Simulation summary

## AsI3 (R-3), geometry: r2SCAN-rVV10
QSGW with the vertex results
calculated bandgap energy: 3.16 eV
lab value: band gap 2.08 eV (293 K, indirect, optical absorption)

## La4FeSb2Se10 (Pbcm)
RPBE results
remark: in its own antiferromagnetic order
magnetization M: 0.00 μB/atom

## aluminate sodalite Ca4Al6WO16 (I-43m)
r2SCAN+D3 results
remark: D3 may have made this false
formation energy per atom: -3.19 eV/atom

## CsYHgSe3 (Cmcm)
PBE results
V/N: 32.8 Å³/atom
lab value: volume 30.65 Å³/atom (153 K, diffraction)

## Ca2CuO3 (Immm)
vdW-DF-cx, Reuss's bound, as under hydrostatic pressure results
incompressibility: 116 GPa

## KNb3O8 (Cmcm), at the r²SCAN equilibrium geometry
LAK results
calculated smallest valence-to-conduction band separation at the same k-point: 3.38 eV

## aragonite-type SrCO3
rVV10 results
incompressibility: 65 GPa
lab value: bulk modulus 58 GPa (strontianite, isothermal, pressure derivative assumed 4, DAC compression)

## kesterite-type Cu2ZnGeSe4, at the r²SCAN equilibrium geometry
CAM-B3LYP results
calculated bandgap energy: 3.49 eV
lab value: band gap 1.38 eV (powder, diffuse reflectance)

## thortveitite-type Mn2P2O7
HSEsol results
calculated smallest valence-to-conduction band separation at the same k-point: 5.28 eV

## Y2Mo4O15 (P21/c)
B3LYP results
cell parameter a: 7.079 angstrom
unit-cell parameter b: 9.641 angstrom
unit cell dimension c: 10.737 angstrom
angle β between lattice vectors a and c: 104.57 degrees
lab value: a = 6.811, b = 9.583, c = 10.512 Å (monoclinic, single crystal, 293 K, single-crystal X-ray diffraction, on the paper's own axes)

## Ti2GeC MAX phase (P63/mmc)
r2SCAN+rVV10 results
formation energy per atom: -0.92 eV/atom

## hexagonal YAlO3 (P63/mmc)
MS2 results
V/N: 11.7 Å³/atom
lab value: volume 12.34 Å³/atom (diffraction)

## zircon-type HoPO4
MS2 results
cell parameter a: 6.853 angstrom
unit cell dimension c: 5.970 angstrom
lab value: a = 6.877, c = 6.018 Å (diffraction)

## BaV2O6·H2O (P212121), at the r²SCAN equilibrium geometry
HSE06 results
calculated bandgap energy: 4.73 eV

## dhcp La
HSE06 results
elastic constant C33: 48.6 GPa
elastic constant C44: 13.0 GPa
elastic constant C66: 14.0 GPa

## rock-salt SnTe (Fm-3m)
vdW-DF2 results
remark: negative for an imaginary frequency, so the structure is unstable in this method
frequency of the q = 0 transverse optical mode: -65.9 cm^-1
lab value: zone-centre TO phonon 3.2 meV, or 25.8 cm⁻¹ (rock salt, 4 K)

## NaCl-type LiH
PBEsol results
cell parameter a: 3.981 angstrom
lab value: a = 4.083 Å (298 K, X-ray diffraction)

## thio-LISICON Li4GeS4
B3LYP results
formation energy per atom: -1.26 eV/atom

## HgTe (F-43m)
optB88-vdW results
elastic constant C33: 44.3 GPa
elastic constant C44: 17.1 GPa
elastic constant C66: 17.1 GPa
lab value: C44 20.4 GPa (single crystal, 290 K)

## Ti4Ni2O (Fd-3m)
PBEsol results
G_iso: 71.1 GPa
isotropic Young's modulus: 189 GPa
ν (polycrystalline): 0.331
elastic constant C11: 280 GPa
elastic constant C12: 140 GPa
elastic constant C13: 140 GPa
lab value: Ti4Ni2O (phase not stated): Young's modulus 261.9 GPa (reaction phase in brazed joint, nanoindentation)

## RuGa2 (Fddd)
B3LYP results
calculated bandgap energy: 0.90 eV
lab value: optical gap 0.85 eV (298 K)

## WCl4 (C2/m)
r2SCAN-L results
magnetization M: 0.00 μB/atom

## SrBi2O6 (P-31m)
r2SCAN results
cell parameter a: 5.575 angstrom
unit cell dimension c: 5.363 angstrom
lab value: a = 5.541, c = 5.34 Å (diffraction)

## AlSb (F-43m)
r2SCAN+D3 results
incompressibility: 58 GPa
lab value: bulk modulus 58.2 GPa (zincblende)

## BaTm2CuO5 (Pnma)
PBE0 results
cell parameter a: 12.004 angstrom
unit-cell parameter b: 5.589 angstrom
unit cell dimension c: 7.055 angstrom
lab value: a = 12.095, b = 5.6, c = 7.06 Å (diffraction, on the paper's own axes)

## chalcopyrite ZnSnAs2 (I-42d), on the r2SCAN+rVV10 structure
HSE06, changed by as much as spin-orbit coupling changes the semilocal one results
calculated bandgap energy: 0.66 eV
lab value: band gap 0.75 eV

## hexagonal CrH
PBE0 results
remark: in its own antiferromagnetic order
magnetization M: 0.00 μB/atom

## B3 AlP
RPBE results
cell parameter a: 5.544 angstrom
lab value: a = 5.463 Å (cubic)

## Ni3V2O8 (Cmce)
MS2 results
formation energy per atom: -1.86 eV/atom

## Ag2Nb(S2)(P2S6) (Pnma)
BLYP results
calculated bandgap energy: 1.60 eV

## K2CuGa3Se6 (C2/c)
r2SCAN results
formation energy per atom: -0.95 eV/atom

## Ag7PbP3S12 (P21/c)
BEEF-vdW results
remark: it relaxed far from the starting structure
cell parameter a: 11.148 angstrom
unit-cell parameter b: 10.156 angstrom
unit cell dimension c: 21.935 angstrom
angle β between lattice vectors a and c: 119.29 degrees